byströmite (MgSb2O6), +3% biaxial strain in the (001) plane
functional: PBE0@PBE
calculated band gap: 3.19 eV
measured: unstrained MgSb2O6 (P42/mnm): optical gap 4.3 eV (powder, optical)

HgMgPBr (R3m, no. 160)
functional: LDA
calculated band gap: 0.00 eV